First-principles data

Crystal; Symmetry; System; observed; Method; Remark; Result
ZrFe₄Sb₂; #136; -; -; DFT-PBE; -; formation energy -0.10 eV/atom
Au₃AgIn; #156; +1% biaxial strain in the (0001) plane; -; DFT (LDA); -; "density of states within about 0.2 eV of the Fermi level 0.316 states/eV per atom; energy relative to the unstrained cell 2.184 meV/atom; mean in-plane stress, positive in tension 1.863 GPa"
In₅GaP₆; #6; -1.5% uniaxial strain along [010]; -; DFT (LDA); -; volume 23.7 Å³/atom
KCdSb; #129; -; -; PET-OMat-S (machine-learned potential); -; lowest optical phonon at the zone centre (negative if imaginary) 42.02 cm⁻¹
SnGeSiSe₆; #3; -; -; HSE06@PBE; -; computed band gap 1.06 eV
SnSe₂; -; free-standing 2D crystal, +2% biaxial strain in its plane; -; DFT-PBE; -; "energy relative to the unstrained cell 7.411 meV/atom; mean in-plane stress, positive in tension 1.324 N/m"
Hf₅CN₄; #139; -1.5% uniaxial strain along [110]; -; DFT-PBE; -; mean transverse strain 0.245 %
CuAu-ordered InGaSb₂; -; -; -; DFT-PBEsol; doubtful: the k-mesh, or the interpolation on it, may be too coarse; "shear modulus (Hill average) 22.64 GPa; Young's modulus (Hill average) 58.27 GPa; elastic constant C11 76.49 GPa; elastic constant C12 26.32 GPa; Poisson's ratio (Hill average) 0.287; Vickers hardness (empirical estimate) 3.419 GPa"
rock-salt TaC; -; -; volume 11.04 Å³/atom (diffraction); DFT-PBE; -; volume 11.1 Å³/atom
Li₂BiNbO₆; #146; -; -; DFT (LDA); -; computed band gap 1.52 eV
Ga₂Al₃P₃As₂; #8; -; -; DFT (LDA); -; volume 20.8 Å³/atom
Cs₂Ga₂Br₃Cl₃; #42; -; -; DFT (LDA); -; electron effective mass 0.25 m_e
cubic perovskite SrMnO₃; -; -; -; BLYP; not the ground state; magnetic moment 0.61 μB/atom
InGaAlAs₃; #156; -; -; DFT (LDA); -; computed band gap 0.16 eV
2H-CuScO2; P63/mmc; -; CuScO2 (3-layer polytype, R-3m): optical gap 3.88 eV (powder, UV-vis absorption spectra); DFT-PBEsol; -; computed smallest direct gap 2.345 eV
Si₅Ge₃; #215; -; -; DFT-PBEsol; -; computed smallest direct gap 0.379 eV